DFT results

Compound & Symmetry & System & lab value & Theory & Remark & Result \\
\hline
inverse spinel MgGa2O4 & Imma & - & - & HSE06@PBE & - & theoretical lowest direct bandgap 4.091 eV \\
YTaO$_4$ & P$\bar{4}$m2 & - & YTaO4 (P2/c): volume 12.22 Å³/atom (diffraction) & rev-vdW-DF2 & - & average volume per atom 11.5 Å^3/atom \\
cubic perovskite SrVO$_3$ & - & - & - & DFT-LDA & doubtful & magnetic moment 0.05 μB/atom \\
Cs$_2$PdBr$_3$Cl & Amm2 & - & - & GGA-PBEsol & - & ΔE$_f$ -1.37 eV/atom \\
hexagonal MoP & - & -3% uniaxial strain along [11-20], other dimensions held & unstrained MoP (P-6m2): highest zone-centre phonon 409 cm⁻¹ (single crystal, Raman at room temperature) & GGA-PBEsol & without LO-TO splitting & maximum zone-center phonon frequency (no LO-TO splitting) 434 cm⁻¹ \\
Cu$_2$PI & R$\bar{3}$m & on the lattice of Mn2PI & - & GGA-PBE & - & electronic DOS in a window of about ±0.2 eV centered on the Fermi energy 0.532 states/eV per atom; mean Fermi speed 6.550 10⁵ m/s \\
Na$_2$MnZnP$_2$ & P$\bar{4}$m2 & - & - & GGA-PBE & - & CBM effective mass 0.48 m0 \\
α-NaOH & Cmcm & - & - & PBEsol+D3(BJ) & - & theoretical lowest direct bandgap 3.058 eV \\
rock salt InAs & - & - & bulk modulus 40.6 GPa (rock-salt, high-pressure phase, extrapolated to zero pressure, EDXD) & PBE+D3(BJ) & - & compression modulus 70 GPa \\
Sb$_2$Se$_2$Te & R$\bar{3}$m & - & Sb2Se2Te (R3m): volume 28.79 Å³/atom (diffraction) & DFT-LDA & - & average volume per atom 26.8 Å^3/atom \\
ordered SrPd$_2$AsSb$_{0.5}$P$_{0.5}$ & P4mm & +1.6% biaxial strain in the (100) plane & - & r²SCAN & - & c lattice constant 10.67 Å; theoretical density 7.256 g cm⁻³; average distance from each atom to its closest neighbor 2.691 Å; shortest Sb–neighbor distance in the first coordination shell 2.664 Å; longest center-to-vertex distance in the Sb coordination polyhedron 2.790 Å; strain along the (100) plane normal -1.228 % \\
Cr2IBr5 & - & sheet, +2% biaxial strain in its plane & - & HSEsol & - & highest spin moment of any atom 3.123 Bohr magnetons \\